Computed values

Compound  Space group  Case  Method  Remark  Result  measured
Li₅CuO₄  C2/m, monoclinic  -  RPA@r2SCAN  -  formation energy from the elements -1.74 eV atom⁻¹  -
BaSnO₃  R3̄, rhombohedral  -  HSE06  -  calculated E_g 4.48 eV  BaSnO3 (cubic perovskite, Pm-3m): band gap 3.0 eV (indirect, approximate)
NaCoO2  P4/nmm  -  r²SCAN  not the ground state  mean atomic volume 12.6 Å³ per atom  -
rock-salt CaO  Fm-3m  -  CAM-B3LYP  -  mean atomic volume 13.9 Å³ per atom  volume 13.92 Å³/atom (298 K, diffraction)
La3CuAl3Si2  P-62m  -  r²SCAN  -  ρ(300 K) 115.6 μΩ cm  -
ordered WSnS₀.₅Se₃.₅  P3m1, trigonal  -  rVV10  -  formation energy from the elements -0.19 eV atom⁻¹  -
ω-Zr  -  -  HSE06  -  mean atomic volume 23.0 Å³ per atom  Zr (Im-3m): volume 23.72 Å³/atom (diffraction)
Ba₂CrVSO₅  I4mm, tetragonal  -  r²SCAN  not the ground state  hole conductivity effective mass (directional harmonic mean) 0.534 m₀; maximum local spin moment 2.591 Bohr magnetons  -
ordered MgSe₀.₆Te₀.₄  Imm2, orthorhombic  -  PET-OMAD-S (machine-learned potential)  -  mean atomic volume 28.8 Å³ per atom  -
Cu₂NiI₄  I4̄2m, tetragonal  -  HSE06  -  maximum local spin moment 1.448 Bohr magnetons  -
YScPt₄Al₂  P6̄m2, hexagonal  -  r²SCAN  -  calculated E_g 0.00 eV  -
cubic BAs  F4̄3m, cubic  at 3 GPa  AM05  -  mean atomic volume 13.3 Å³ per atom  BAs (F-43m) at ambient pressure: volume 13.63 Å³/atom (diffraction)
Ge3Si  Pmma  -3% biaxial strain in the (010) plane  HSE06  doubtful  calculated E_g 0.43 eV  -
Mg₂AuNi  P4/mmm, tetragonal  -  LDA  without LO-TO splitting  highest phonon wavenumber at q = 0 (without LO–TO splitting) 345 cm^-1  -
La₂W₄Pb₃SiC₂  I4mm, tetragonal  -  MACE-MPA-0 (machine-learned potential)  -  shear modulus (VRH average) 50.95 GPa; Hill Young's modulus E_H 133.7 GPa; single-crystal elastic constant C11 247.4 GPa; single-crystal elastic constant C12 127.5 GPa; single-crystal elastic constant C13 76.69 GPa; single-crystal elastic constant C33 117.4 GPa  -
TiIr  Cmmm  -  GGA-PBEsol  -  mean atomic volume 14.6 Å³ per atom  TiIr (P4/mmm): volume 15.21 Å³/atom (diffraction)
Ti₂Cr₃Mo  R3̄m, rhombohedral  -  MACE-MPA-0 (machine-learned potential)  -  B_0 182 GPa  -
KAgCl₂  R3̄m, rhombohedral  -  r²SCAN  without LO-TO splitting  highest phonon wavenumber at q = 0 (without LO–TO splitting) 322 cm^-1  -
InAgAs₂  P2/m, monoclinic  -  HSE06  doubtful: it relaxed to a cell whose proportions differ from the given one's by over 8%  formation energy from the elements 0.08 eV atom⁻¹  -
PdP₂  C2/c, monoclinic  -0.8% uniaxial strain along [001]  GW (G₀W₀@r2SCAN)  -  calculated E_g^dir 1.013 eV  -
antiperovskite Sr₃SnO  Pm3̄m, cubic  -  GGA-PBEsol  -  longitudinal wave speed c_L in a polycrystal 4.501 km s⁻¹; aggregate shear-wave velocity V_S 2.801 km s⁻¹; elastic Debye temperature θ_D 308.8 K  -
ZnSnSe  P3m1, trigonal  -  HSE06  -  calculated E_g 0.00 eV  -
Sr₄PN₃  Cm, monoclinic  -  r²SCAN  -  N(E) within ~0.4 eV of E_F 0.522 states/eV per atom; ω_max(Γ) of the simulation cell 1542 cm^-1  -
ZrRu₂Zn  P4/mmm, tetragonal  -  HSE06  -  min. optical phonon freq. at Γ (imag. as negative) 91.97 cm^-1  -
HfGeO₄  C222₁, orthorhombic  -  MGGAC  doubtful  hole conductivity effective mass (directional harmonic mean) 2.735 m₀  -
Be₅Zn  F4̄3m, cubic  -  LDA  -  mean atomic volume 8.6 Å³ per atom  -
ordered Rb₀.₇₅Na₀.₂₅I  Cmmm, orthorhombic  -  GGA-PBEsol  -  mean atomic volume 44.6 Å³ per atom  -
ordered HgS₀.₂₅Te₀.₇₅  Cm, monoclinic  -  PET-OMat-S (machine-learned potential)  -  min. optical phonon freq. at Γ (imag. as negative) 18.21 cm^-1  -
Ca2VI6  P-31m  -  r2SCAN+D3(BJ)  -  formation energy from the elements -1.75 eV atom⁻¹  -
CuI  C2/m, monoclinic  -  GW (G₀W₀@HSE06)  -  calculated E_g^dir 3.394 eV  CuI (zincblende, F-43m): band gap 3.1 eV
SrPdIn  C2/m, monoclinic  -  GGA-PBEsol  -  mean atomic volume 24.8 Å³ per atom  -
ordered ZnSe₀.₅Te₀.₅  P3m1, trigonal  -  MACE-MPA-0 (machine-learned potential)  -  formation energy from the elements -0.58 eV atom⁻¹  -